DFT results

Task: estimate the vdW-DF2 result for CeRhIn<sub>5</sub> in #123.
Answer: volume 27 Å³ per atom

Q: What does r2SCAN0 give for Mo<sub>2</sub>S<sub>3</sub> (molybdenum(III) sulfide) in #11?
A: The volume is 17 Å³ per atom.
Measurements on it find a volume of 16.48 Å³/atom (diffraction).

Task: estimate the MS2 result for ThCr2Si2-type BaPd2As2 in I4/mmm.
Answer: volume 21 Å³ per atom

Task: estimate the r2SCAN result for Y<sub>5</sub>Sn<sub>3</sub> in #193.
Answer: volume 29 Å³ per atom
Experiment gives Y5Sn3 (P63/mcm) a volume of 28.03 Å³/atom (diffraction).